DFT results

Task: estimate the LDA result for ZnSiS3 [R-3] (remark: doubtful: it relaxed to a cell whose proportions differ from the given one's by over 8%).
Answer: formation energy per atom -0.8 eV per atom

Q: What does r2SCAN give for Rb2PdS2 [Immm]?
A: The mass density is 4.281 g/cm3, the mean distance to the closest neighbouring atom is 2.786 Å, the a-axis length is 3.652 Å, the b-axis length is 7.366 Å, the c lattice constant is 9.847 Å and the mean distance between the rubidium site and the 17 closest atoms is 3.758 Å.

Q: What does rVV10 give for PNO$_{2}$F$_{6}$ [Cmmm] (P = 1 GPa)?
A: The theoretical band gap E$_{g}$ is 3.0 eV.

Task: estimate the WC result for BaCaAuP [F-43m] (remark: without LO-TO splitting).
Answer: highest-frequency Γ mode without LO–TO splitting 157 1/cm

Task: estimate the vdW-DF2 result for WZn2Ga [P4/mmm].
Answer: V/N 16 Å³ per atom

Q: What does r2SCAN give for In$_{2}$Ga$_{4}$PAs$_{5}$ [Pmm2] (-3.6% [001] uniaxial strain, lateral dimensions fixed)?
A: The theoretical smallest direct gap is 0.912 eV.

Measurements on CdAl2S4 (tetragonal, I-4) find a band gap of 4.2 eV (approximate).
Q: What does PBEsol give for CdAl$_{2}$S$_{4}$ [P$\bar{4}$2m]?
A: The theoretical band gap E$_{g}$ is 2.4 eV.

Experimentally, Ge2N2O (Cmc21) has a volume of 13.68 Å³/atom (diffraction).
Q: What does r2SCAN+D3(BJ) give for Ge2N2O [Cmc21]?
A: The V/N is 14 Å³ per atom.

Task: estimate the HSE06 result for Ba$_{2}$IrAuN [P4/mmm].
Answer: D(E) averaged from about 0.2 eV below to about 0.2 eV above E$_{F}$ 0.336 states/eV per atom, Voigt–Reuss–Hill shear modulus 34.93 GPa, aggregate Young's modulus Y (VRH) 89.67 GPa, C$_{11}$ 100.8 GPa, C$_{12}$ 27.49 GPa and C$_{13}$ 26.49 GPa

Task: estimate the PET-OMAD-S (machine-learned potential) result for Ga$_{2}$S$_{2}$Se [Imm2].
Answer: formation energy per atom -0.6 eV per atom

Q: What does SevenNet-0+D3(BJ) (machine-learned potential) give for Li$_{2}$SiF$_{6}$ [P$\bar{3}$1m]?
A: The bulk modulus B$_{0}$ is 66 GPa.

Task: estimate the PBEsol result for Li$_{2}$Sc$_{2}$Se$_{3}$Te [C2].
Answer: Voigt–Reuss–Hill shear modulus 6.93 GPa, aggregate Young's modulus Y (VRH) 19.32 GPa, ν$_{VRH}$ 0.393, polycrystalline longitudinal elastic wave velocity v$_{l}$ 3.323 km s⁻¹ and v$_{t}$ (polycrystal) 1.397 km s⁻¹

Task: estimate the PBEsol result for Mg$_{3}$Pd$_{6}$Ag$_{2}$Au [C2/m] (+1.6% (001) biaxial strain).
Answer: V/N 16 Å³ per atom

Task: estimate the PBEsol result for NiAlP [F$\bar{4}$3m].
Answer: D(E) averaged from about 0.2 eV below to about 0.2 eV above E$_{F}$ 0.185 states/eV per atom, ⟨v$_{F}$⟩ 4.911 10⁵ m/s, Voigt–Reuss–Hill shear modulus 49.82 GPa, aggregate Young's modulus Y (VRH) 134.3 GPa, C$_{11}$ 182.4 GPa and C$_{12}$ 129.8 GPa

Task: estimate the LDA result for Rb$_{2}$ZnGeTe$_{4}$ [I$\bar{4}$2m].
Answer: C$_{33}$ 59.39 GPa, C$_{44}$ 10.03 GPa, ν$_{VRH}$ 0.276, polycrystalline longitudinal elastic wave velocity v$_{l}$ 2.736 km s⁻¹, v$_{t}$ (polycrystal) 1.521 km s⁻¹ and θ$_{D}$ from elastic constants 159.6 K

Task: estimate the r2SCAN result for Rb6Cl2I3Br [C2].
Answer: orientationally averaged effective hole mass (harmonic average) 1.562 m_e, highest Gamma-point phonon wavenumber of the calculated cell 119.0 1/cm and mixing energy relative to Rb$_{3}$ClBr$_{2}$ and Rb$_{3}$ClI$_{2}$ in the Immm structure 3.421 meV/atom